- La₂Ni₂GeAs (space group P6̄m2, no. 187): HSEsol calculated Eg 0.00 eV
- BaPb₂V₆O₁₈ (space group C2, no. 5): DFT-HSE06 calculated Eg 4.07 eV
- LaYIn₂O₆ (space group Pmn2₁, no. 31): DFT-r2SCAN calculated Eg 3.42 eV
- TaTe4 (space group P4/mcc), +1.6% uniaxial strain along [001], other dimensions held: DFT-HSE06 calculated Eg 0.00 eV [expt.: unstrained TaTe4 (P4/mcc): band gap = 0 eV (metallic, no gap)]
- WMo (space group Cmmm): DFT-HSE06 calculated Eg 0.00 eV
- IrAg₃ (space group Cmmm, no. 65), with the lattice vectors of IrRh₃: r2SCAN+SOC calculated Eg 0.00 eV
- CsLiZn2P2 (space group P-3m1): DFT-HSE06 calculated Eg 1.76 eV
- Sb2S3 (space group P21/c), +0.8% biaxial strain in the (010) plane: HISS+SOC calculated Eg 2.56 eV [expt.: unstrained Sb2S3 (orthorhombic, Pnma): band gap = 1.72 eV (298 K, direct)]